PBEsol predicts that TaNb2MoCo8 (P3m1) has a net moment of 0.18 μB/atom.

HSE06 predicts that calcium tungsten selenide (CaWSe4) (P2/c, no. 13) has a calculated band gap of 0.59 eV.

HSE06 gives barium strontium tin sulfide (BaSr4SnS6) (C2/m, no. 12) a calculated smallest direct gap of 3.019 eV and a median energy of the optical transitions of 6.168 eV.

As measured, P (black phosphorus (orthorhombic layered), Cmce) has a band gap of 0.29 eV (2 K, photoluminescence). rev-vdW-DF2 predicts that P (Pa-3, no. 205) has a calculated band gap of 1.13 eV.

MACE-MPA-0 (machine-learned potential) gives stannite Cu2CdGeSe4 (I-42m) an energy of formation of -0.35 eV/atom.

LDA gives CCl3F3Pb (C2/m, no. 12) a mean electron mass of 1.81 m_e.

BEEF-vdW predicts that Sc4IrPt2Zn intermetallic (R-3m, no. 166) has a calculated band gap of 0.00 eV.

GAM predicts that yttrium scandium indium antimonide (Y2ScInSb4) (I-4m2, no. 119) (remark: doubtful: it includes the strain energy of another functional's geometry) has an energy of formation of -0.22 eV/atom.

HSEsol predicts that Nb7Mn intermetallic (I4/mmm, no. 139) has a lowest optical phonon at the zone centre (negative if imaginary) of 117.5 cm⁻¹.

mBJ gives Zn5SeTe4 (Cm) (+3% uniaxial strain along [001], other dimensions held) a mean electron mass of 0.17 m_e.

PBEsol predicts that CoNiAl3 (Imm2) (+0.5% biaxial strain in the (100) plane) has a volume of 13.0 Å³/atom.

r²SCAN+D3(BJ) gives C16H4Cl4N4 (P-1) (+0.5% biaxial strain in the (001) plane) an energy relative to the unstrained cell of 0.037 meV/atom and a mean in-plane stress, positive in tension of 0.107 GPa.

vdW-DF2 gives La4PdAg3 intermetallic (Pmm2, no. 25) (+0.75% (001) biaxial strain) a density of states within about 0.2 eV of the Fermi level of 1.060 states/eV per atom.

MACE-MPA-0 (machine-learned potential) gives CsLiAg4Bi2 intermetallic (P3m1, no. 156) a volume of 29.5 Å³/atom.

r²SCAN gives Zn2SbNi3O8 (R-3m) (remark: not the ground state) an energy of formation of -1.44 eV/atom.

r²SCAN predicts that Au3PdLiC6N6 (P312, no. 149) (remark: doubtful: the average over energy may be far from the value at the Fermi level itself, and can even change the other way) has a density of states within about 0.4 eV of the Fermi level of 0.331 states/eV per atom.

SOGGA gives FeMnNi3 intermetallic (Cmcm, no. 63) a net moment of 1.60 μB/atom.

PBEsol predicts that TaFe4Zn intermetallic (F-43m, no. 216) has a density of states within about 0.2 eV of the Fermi level of 0.732 states/eV per atom, a spin polarisation near the Fermi level of -3.89 %, a shear modulus (Hill average) of 104.6 GPa, a Young's modulus (Hill average) of 270.8 GPa, an elastic constant C11 of 340.4 GPa and an elastic constant C12 of 159.0 GPa.

PBEsol gives CaCuFeP2 (I-4m2) (remark: not the ground state) an elastic constant C13 of 65.70 GPa, an elastic constant C33 of 168.4 GPa, an elastic constant C44 of 89.67 GPa, a largest spin moment on one atom of 1.466 μB, a Poisson's ratio (Hill average) of 0.210 and a longitudinal speed of sound in a polycrystal of 6.375 km/s.

SevenNet-0 (machine-learned potential) predicts that Lu4CSe3 (Cmmm, no. 65) (remark: without LO-TO splitting) has a top optical phonon of 448 cm-1.

PET-MAD-S 1.6+D3(BJ) (machine-learned potential) predicts that ordered Mg0.5Zn0.5Se (P3m1, no. 156) (+4.5% strain along [0001], no Poisson relaxation) has an energy relative to the unstrained cell of 15.06 meV/atom and a uniaxial stress, positive in tension of 4.316 GPa.

PBEsol gives strontium cadmium antimonide (Sr2CdSb2) (Cmc2_1, no. 36) an energy of formation of -0.85 eV/atom.

MACE-MPA-0 (machine-learned potential) gives potassium uranium telluride (KU2Te6) (Immm, no. 71) a lowest optical phonon at the zone centre (negative if imaginary) of 28.12 cm⁻¹.

r²SCAN gives wurtzite-stannite ZnCu2GeSe4 (using the Cu2ZnSiSe4 cell parameters) a mean distance to the nearest neighbour of 2.376 Å and a mean distance from the Ge site to its 4 nearest neighbours of 2.384 Å.

DD-r²SCANH predicts that SeBr3 (Cm) (on the lattice of TeBr3) has a calculated band gap of 3.08 eV.

r²SCAN predicts that InGa3BP5 (R3m) (-0.75% biaxial strain in the (11-20) plane) has an energy relative to the unstrained cell of 1.384 meV/atom and a mean in-plane stress, positive in tension of -1.476 GPa.

r²SCAN gives rubidium erbium sulfide (RbErS2) (R-3m, no. 166) (pressurized to 6 GPa) a net moment of 0.75 μB/atom.

LDA gives C6H6O7 (P2_12_12_1, no. 19) a calculated band gap of 4.31 eV.

mBJ gives copper manganese oxide (CuMnO2) (P-1, no. 2) (under uniaxial strain of +2% in the [100] direction) a net moment of 0.00 μB/atom.

B3LYP gives BiAs2SbSe2Te4 (Pm, no. 6) a calculated band gap of 0.86 eV.

r²SCAN gives hafnium titanium oxide (Hf2TiO5) (Cmc2_1, no. 36) (pressurized to 8 GPa) (remark: doubtful: the cell's symmetry or starting geometry may have kept it from a lower structure) a net moment of 0.25 μB/atom.

PBEsol gives Sn6SiGe3 (Imm2) (at 1 GPa) a calculated band gap of 0.00 eV.